{"compound": "BaBiCuTe3", "space_group": "Cmcm, #63", "method": "rSCAN", "remark": "doubtful: it includes the strain energy of another functional's geometry", "formation enthalpy [eV/atom]": -0.79}
{"compound": "InGaNAs", "space_group": "Pmm2, #25", "method": "r²SCAN", "electronic density of states near the Fermi level (within about 0.4 eV) [states/eV per atom]": 0.057}
{"compound": "NiFe", "space_group": "P42/mmc, #131", "system": "Pmmm initial structure", "lab value": "NiFe (alloy, Fm-3m): saturation moment per atom 1.64 μB (magnetic induction)", "method": "LDA", "net magnetic moment μ [μB per atom]": 1.58}
{"compound": "Y5SiS4", "space_group": "I4/m", "method": "GGA-PBEsol", "electronic density of states near the Fermi level (within about 0.2 eV) [states/eV per atom]": 0.367}
{"compound": "beta-V2O5", "space_group": "P21/m", "system": "+1% biaxial strain in the (001) plane", "lab value": "unstrained V2O5 (Pmmn): volume 12.91 Å³/atom (diffraction)", "method": "r²SCAN+D3(BJ)", "volume per atom [Å3/atom]": 11.3}
{"compound": "BeTl2PbTe4", "space_group": "Fmm2, #42", "method": "GGA-PBEsol", "electronic density of states near the Fermi level (within about 0.4 eV) [states/eV per atom]": 0.371}
{"compound": "Fe2Cu4Al5In3", "space_group": "C2", "method": "PET-OMat-S (machine-learned potential)", "volume per atom [Å3/atom]": 15.8}
{"compound": "CsHgN3O6", "space_group": "R3", "system": "-3% biaxial strain in the (0001) plane", "method": "HSE06", "computed minimum direct band gap [eV]": 3.784, "energy difference ΔE with respect to the unstrained lattice [meV/atom]": 4.753, "mean in-plane stress σ_∥ (positive = tensile) [GPa]": -1.440}
{"compound": "Ru2CuNiAl4", "space_group": "P4mm, #99", "method": "PET-OMat-S (machine-learned potential)", "volume per atom [Å3/atom]": 13.2}
{"compound": "hcp Mg", "space_group": "P63/mmc", "system": "+1% biaxial strain in the (0001) plane", "method": "TPSS", "remark": "doubtful: the k-mesh, or the interpolation on it, may be too coarse", "energy difference ΔE with respect to the unstrained lattice [meV/atom]": 0.816, "mean in-plane stress σ_∥ (positive = tensile) [GPa]": 0.687}
{"compound": "Ir3Co13", "space_group": "Cmm2, #35", "method": "GGA-PBEsol", "formation enthalpy [eV/atom]": 0.03}
{"compound": "RuNiAg2Al6", "space_group": "Amm2, #38", "method": "PET-OMat-S (machine-learned potential)", "volume per atom [Å3/atom]": 14.9}
{"compound": "NaPdSb", "space_group": "P63/mmc, #194", "method": "r²SCAN+SOC", "remark": "doubtful", "electronic density of states near the Fermi level (within about 0.2 eV) [states/eV per atom]": 0.474}
{"compound": "TiNi2Ga", "space_group": "P4/mmm, #123", "method": "LAK", "electronic density of states near the Fermi level (within about 0.2 eV) [states/eV per atom]": 0.718, "⟨v_F⟩ [10⁵ m/s]": 2.907}
{"compound": "Ni2CuIn", "space_group": "Pmmn", "method": "PET-OMat-S (machine-learned potential)", "lowest zone-center optical phonon frequency (negative if imaginary) [cm^-1]": 87.41}
{"compound": "CuScSe2", "space_group": "P3m1, #156", "method": "PET-OMat-S (machine-learned potential)", "bulk modulus [GPa]": 70}
{"compound": "SnS", "space_group": "Imm2, #44", "system": "uniaxial ε_[001] = +2%, ε_⊥ = 0", "lab value": "unstrained SnS (Pnma): band gap 1.1 eV", "method": "BLYP", "computed band gap E_g [eV]": 0.00}
{"compound": "SnPbGe4Si10", "space_group": "Amm2", "system": "-0.75% biaxial strain in the (010) plane", "method": "r²SCAN", "a-axis length [Å]": 7.943, "b lattice parameter [Å]": 8.026, "c lattice constant [Å]": 11.17, "mass density [g/cc]": 4.185, "average nearest-neighbor distance [Å]": 2.389, "smallest first-neighbour distance of lead [Å]": 2.601}
{"compound": "TlCaSbBr6", "space_group": "P312, #149", "method": "PET-OMAD-S (machine-learned potential)", "Hill shear modulus [GPa]": 4.92, "Hill Young's modulus E_H [GPa]": 13.29, "single-crystal elastic constant C11 [GPa]": 26.67, "single-crystal elastic constant C12 [GPa]": 16.58, "single-crystal elastic constant C13 [GPa]": 10.97, "single-crystal elastic constant C33 [GPa]": 14.46}
{"compound": "Mg2Y2Rh4SnSi3", "space_group": "P-1, #2", "system": "P-1 atomic arrangement with 42% mixed pairs", "method": "vdW-DF2", "remark": "doubtful: it includes the strain energy of another functional's geometry", "formation enthalpy [eV/atom]": -0.64}
{"compound": "Mg4STe3", "space_group": "P3m1, #156", "method": "r²SCAN", "lowest zone-center optical phonon frequency (negative if imaginary) [cm^-1]": 32.99}
{"compound": "high-pressure clinoenstatite (MgSiO3)", "space_group": "C2/c, #15", "system": "(100) plane strained biaxially by +1%", "lab value": "unstrained MgSiO3 (enstatite, Pbca): band gap 8.8 eV (300 K, normal-incidence specular reflectance)", "method": "mBEEF", "computed minimum direct band gap [eV]": 5.837}
{"compound": "Mo2S2SeTe", "system": "nanosheet", "method": "r²SCAN+rVV10", "absorbed-to-incident intensity ratio I_abs/I_0 at 589 nm (free-standing film) [%]": 7.374, "absorbed-to-incident intensity ratio I_abs/I_0 at 193 nm (free-standing film) [%]": 14.33}
{"compound": "IrGe", "space_group": "Pnma, #62", "system": "applied [100]–[001] shear of +5.4%", "method": "SCAN", "electronic density of states near the Fermi level (within about 0.2 eV) [states/eV per atom]": 0.505}